Simulation summary

DFT (PBE) run on alpha-germanium monotelluride (No. 160), -1% biaxial strain in the (0001) plane (remark: without LO-TO splitting) finished: highest Γ-point phonon frequency = 139 cm⁻¹ [measured: unstrained GeTe (rhombohedral ferroelectric, R3m): highest zone-centre phonon = 127 cm⁻¹ (Raman scattering)]
PET-OMAD-S (machine-learned potential) run on delta-titanium dihydride, at 4 GPa (remark: without LO-TO splitting) finished: highest Γ-point phonon frequency = 1362 cm⁻¹